| formula | space group | theory | remark | longitudinal sound speed in the polycrystalline material [km/s] | transverse wave speed c_T in a polycrystalline solid [km/s] | θ_D from elastic constants [K] | measured |
|---|---|---|---|---|---|---|---|
| Mg₆NPSb₂ | Fm3̄m | SevenNet-l3i5 (machine-learned potential) | - | 5.044 | 2.845 | 348.2 | - |
| Hf₃Ag₂AuZn₆ | Immm | PBEsol | - | 3.917 | 1.803 | 240.1 | - |
| Y₄InGa₃Se₂ | Pm | PBEsol | - | 4.759 | 2.795 | 327.7 | - |
| L12 ZrPt₃ | - | PET-OMAD-S (machine-learned potential) | - | 4.521 | 2.452 | 323.7 | - |
| NaBeAs | P4/nmm | PBEsol+D3(BJ) | - | 5.390 | 3.192 | 415.8 | - |
| Nb2WMo | F-43m | PET-OMAD-S (machine-learned potential) | - | 4.996 | 2.320 | 306.2 | - |
| ScCu₄Al | F4̄3m | SevenNet-0 (machine-learned potential) | - | 4.797 | 2.110 | 295.1 | - |
| Ga₂Al₃As₃Sb₂ | Imm2 | PBEsol | - | 4.902 | 2.779 | 313.9 | - |
| CdLaAuGa | F4̄3m | PET-OMat-S (machine-learned potential) | - | 2.912 | 1.209 | 142.9 | - |
| Na₂TiCrS₄ | P2/m | PBEsol | doubtful | 5.888 | 3.438 | 438.4 | - |
| CrAg₃Se₄ | P4̄3m | PET-OMat-S (machine-learned potential) | - | 2.422 | 1.151 | 123.3 | - |
| Mg2Cd4SeSTe4 | C2 | r2SCAN | - | 3.642 | 1.787 | 195.8 | - |
| Nb2TiMo | F-43m | PET-OMAD-S (machine-learned potential) | - | 4.758 | 1.755 | 233.2 | Nb2TiMo (alloy, Im-3m): Debye temperature 322 K (calorimetric, T^3 term of low-temperature heat capacity) |
| BaSrSnS4 | Ama2 | PBEsol | - | 3.683 | 2.039 | 223.4 | - |
| PtPb₂ | Fm3̄m | PET-MAD-S 1.6 (machine-learned potential) | - | 2.791 | 1.348 | 152.6 | - |
| TaMoW₂ | Fm3̄m | PET-OMAD-S (machine-learned potential) | - | 4.807 | 2.383 | 316.0 | - |
| W₂TaMo₃ | Cmm2 | PBEsol | - | 5.523 | 2.920 | 387.4 | - |
| K₂SnNbO₆ | Fm3̄m | PET-OMAD-S (machine-learned potential) | - | 7.226 | 4.007 | 562.5 | - |
| InGa₂Al₂Sb₅ | Cm | PBEsol | - | 4.149 | 2.341 | 249.7 | - |
| Sc4Pt4BiSb3 | P-43m | PBEsol | - | 4.438 | 2.369 | 284.3 | - |
| In₂AlGa₃As₄Sb₂ | Cm | PBEsol | - | 4.253 | 2.360 | 262.4 | - |
| Cu₂Ni₂AgAuIn₄ | Cm | PBEsol | - | 4.089 | 2.005 | 260.2 | - |
| Mg₄GeSe₃S₂ | Cm | PBEsol | - | 5.662 | 3.337 | 408.9 | - |
| KRbGa₂Te₄ | I422 | PBEsol | - | 2.671 | 1.538 | 160.1 | - |
| Cs₂Y₂MgZnSe₆ | Amm2 | PBEsol | - | 3.125 | 1.813 | 193.1 | - |
| InGaAl₂P₂Sb₂ | Pm | PBEsol | - | 4.883 | 2.695 | 303.5 | - |
| Sr6Al4As5P3 | P1 | PBEsol | - | 4.760 | 2.722 | 305.9 | - |
| KSrAs | F4̄3m | SevenNet-l3i5 (machine-learned potential) | - | 3.498 | 1.838 | 183.2 | - |
| CaMgGa₂ | Fm3̄m | PBEsol | - | 4.431 | 2.498 | 301.4 | - |
| MgY₃C | Pm3̄m | PET-OMAD-S (machine-learned potential) | - | 5.493 | 3.283 | 376.2 | - |
| Ru₄Hf₃Si | Im3̄m | r2SCAN | - | 5.473 | 3.044 | 403.8 | - |
| CaPdAu₄ | F4̄3m | PET-OMAD-S (machine-learned potential) | - | 3.627 | 1.753 | 221.0 | - |